DFT results

DFT (LDA) predicts that β-BiI has an atomic volume of 38.2 Å³ per atom. In experiments on it, the volume is 39.78 Å³/atom (diffraction).
PET-OMAD-S (machine-learned potential) gives Ni₂PAs (space group #187) (+2% biaxial strain in the (0001) plane) an atomic volume of 13.3 Å³ per atom.
DFT-PBEsol predicts that HfAu2 (space group I4/mmm) (at 4 GPa) has an atomic volume of 17.5 Å³ per atom.
DFT-PBE predicts that HfPtGe₂ (space group #31) (-1% biaxial strain in the (001) plane) has an atomic volume of 18.1 Å³ per atom.
PET-OMat-S (machine-learned potential) gives BiFeAl₂O₆ (space group #146) (remark: not the ground state) an atomic volume of 10.6 Å³ per atom.
PET-OMat-S (machine-learned potential) gives Hf2Ti2CrC5 (space group R-3m) (-2% biaxial strain in the (0001) plane) an atomic volume of 10.5 Å³ per atom.
DFT-PBEsol gives In₄As₃Sb (space group #38) (-3% biaxial strain in the (001) plane) an atomic volume of 29.0 Å³ per atom.
DFT-r2SCAN predicts that Pb₂BiNbO₆ (space group #38) has an atomic volume of 17.0 Å³ per atom.